DFT results

Crystal  Symmetry  System  Method  Remark  Calculated minimum direct energy gap [eV]  experiment
scandium tantalate  C2/c  -  HSE  -  5.423  -
KLaZr2Se6  P4/mmm  at 6 GPa  HSE  doubtful: the step to a band edge, which was taken from another method's bands, may not hold here  0.684  -
lithium calcium germanate  I-42m  biaxial ε∥ = -0.5%, (001) plane  HSE06@PBE  -  6.216  -
Zn4S3Se  P3m1  -  GW (G₀W₀@PBEsol)  -  2.641  -
Hf3ZrO8  P-4m2  -  HSE06@PBE  -  6.345  -
Cd2ZnCl6  P-3m1  -  HSE06@PBE  -  4.907  -
beryllium carbide  Fm-3m  -  HSE  -  5.125  -
β-yttrium disilicate  C2/m  -0.8% [001] uniaxial strain  HSE06@PBE  -  6.547  -
Bi2SeTe2  -  sheet  HSEsol  -  1.828  -
2H-SiC  P63mc  +1.5% biaxial strain in the (0001) plane, other dimensions held  LDA  -  3.705  unstrained SiC (cubic, F-43m): smallest direct gap = 6.0 eV (300 K)
3R-molybdenum disulfide  R3m  -  PBE+D3(BJ)  -  1.765  -
In2Al3PAs4  Cm  -  HSE06@PBE  -  1.776  -
LiAlTi2O6  Pmm2  -  HSE  -  4.656  -
ruthenium disulfide  Pnnm  -  B3LYP  -  2.826  RuS2 (Pa-3): smallest direct gap = 1.85 eV
rubidium tin bromide  Pm-3m  biaxial ε∥ = -0.5%, (111) plane  PBE0  -  2.111  -
BiSbSTe2  R3m  -  LDA  -  0.166  -
Sr2HfSnO6  C2/m  P = 12 GPa  HSE06@PBE  doubtful: the step to a band edge, which was taken from another method's bands, may not hold here  6.712  -
scandium niobate  I-4m2  -  PBEsol0  -  4.447  ScNbO4 (monoclinic wolframite-type, P2/c): band gap = 4.8 eV (powder, UV-vis diffuse reflectance)
marcasite-type iron diselenide  Pnnm  -  GW (G₀W₀@PBE)  doubtful  0.818  -
Zr2P2ClBr  -  sheet, +2% biaxial strain in its plane  GGA-PBEsol  -  1.041  -
cubic K2SnCl6  Fm-3m  +0.75% biaxial strain in the (001) plane  HSE  -  3.768  -
InGaP2  P3m1  -  HSE06@PBE  -  1.375  InGaP2 (alloy, F-43m): band gap = 1.9 eV (295 K)
InGaAl2O6  R3  P = 5 GPa  GW (G₀W₀@PBE)  -  5.624  -
tungsten sulfoselenide  P-3m1  -  PBE+D3(BJ)  -  0.946  WSeS (alloy, P63/mmc): optical gap = 1.77 eV (1 layer, micro-photoluminescence peak)